Cd8SeTe7 in P-42m (on the lattice of Hg8SeTe7) was studied in HSE, where its calculated band gap equals 1.54 eV.
AsLaMn2Sb in Cmcm was studied in HISS (remark: doubtful), where its volume equals 23.9 Å³/atom.
Al5As2P2Sb in R3m was studied in GGA-PBEsol, where its lowest optical phonon at the zone centre (negative if imaginary) equals 44.06 cm⁻¹.
CN2O2Y2 in P-3m1 (under biaxial strain of +3% in the (0001) plane) was studied in GGA-PBEsol (remark: without LO-TO splitting), where its top optical phonon equals 2112 cm-1.
Within HSE, AgBiBr6Li2 in R3 (under biaxial strain of +3% in the (0001) plane) is found to have a calculated band gap of 3.57 eV.
2H-tungsten diselenide (under biaxial strain of +3% in the (0001) plane) was studied in rVV10, where its energy relative to the unstrained cell equals 23.09 meV/atom and its mean in-plane stress, positive in tension equals 5.508 GPa.
Within DD-r2SCANH, CdLi2SSe2SiTe in Cm (under biaxial strain of +2.4% in the (001) plane) is found to have a calculated band gap of 2.81 eV.
Cu2O3Sr in Cmmm (P = 5 GPa) was studied in GGA-PBEsol, where its lattice constant a equals 3.875 Å, its lattice constant b equals 11.37 Å, its lattice constant c equals 3.362 Å, its density equals 5.890 g/cm³, its mean distance to the nearest neighbour equals 1.989 Å and its longest distance from Cu to its first shell of neighbours equals 1.938 Å. In the lab, Cu2O3Sr (Cmmm) shows a = 3.931, b = 11.563, c = 3.493 Å (powder, diffraction, on the paper's own axes).
Within LDA, MoTe4V in P-6m2 is found to have a calculated band gap of 0.00 eV.
Within HSE, Ruddlesden-Popper barium orthostannate in I4/mmm is found to have a calculated band gap of 4.37 eV.
Within Hartree-Fock, ordered Rb0.5K2.5P in P3m1 is found to have an elastic constant C33 of 30.18 GPa, an elastic constant C44 of 5.26 GPa, a Poisson's ratio (Hill average) of 0.298, a longitudinal speed of sound in a polycrystal of 3.587 km/s, a transverse speed of sound in a polycrystal of 1.925 km/s and an elastic Debye temperature of 187.6 K.
Ti4Ni4In2BiSb in I-4 (-1.5% biaxial strain in the (001) plane) was studied in r²SCAN, where its lowest optical phonon at the zone centre (negative if imaginary) equals 92.59 cm⁻¹.
RbKF2 in R-3m was studied in GGA-PBEsol, where its lowest optical phonon at the zone centre (negative if imaginary) equals 88.84 cm⁻¹, its mean electronic relative permittivity equals 2.091, its long-wavelength refractive index (mean over directions) equals 1.446 and its birefringence (extraordinary less ordinary index) equals -0.002.
Within PET-MAD-S 1.6 (machine-learned potential), Sn5SSe4 in C2/m is found to have a bulk modulus of 51 GPa.
BiCePd in P6_3/mmc was studied in LDA, where its density of states within about 0.2 eV of the Fermi level equals 3.639 states/eV per atom, its spin polarisation near the Fermi level equals 88.01 % and its largest spin moment on one atom equals 0.827 μB.
Within r2SCAN+SOC, AsBaF in Cmcm is found to have an energy of formation of -2.60 eV/atom.
Zn2In3 in P-3m1 was studied in N12, where its volume equals 22.6 Å³/atom.
Within r²SCAN, Ge4Si2Ta3 in C222 is found to have a density of states within about 0.2 eV of the Fermi level of 0.326 states/eV per atom.
ordered SnS1.5Te0.5 in P-3m1 (under biaxial strain of -0.5% in the (0001) plane) was studied in rVV10, where its lowest optical phonon at the zone centre (negative if imaginary) equals 54.38 cm⁻¹.
C2CuN2Se2 in P-1 was studied in HSE06+D3(BJ), where its net moment equals 0.14 μB/atom.
Within GGA-PBEsol, Cd4S3SeTe2Zn2 in C2 is found to have a bulk modulus of 56 GPa.
Within MACE-MPA-0 (machine-learned potential), Al3NiPtZnZr3 in P-6 is found to have a shear modulus (Hill average) of 51.95 GPa, a Young's modulus (Hill average) of 137.0 GPa, an elastic constant C11 of 180.6 GPa, an elastic constant C12 of 82.14 GPa, an elastic constant C13 of 109.8 GPa and an elastic constant C33 of 168.2 GPa.
Within rVV10, ClNa2O6Sc in R-3 is found to have a volume of 10.5 Å³/atom.
Al3Ca3IrSi2 in P-62m was studied in WC (remark: doubtful), where its density of states within about 0.2 eV of the Fermi level equals 0.680 states/eV per atom.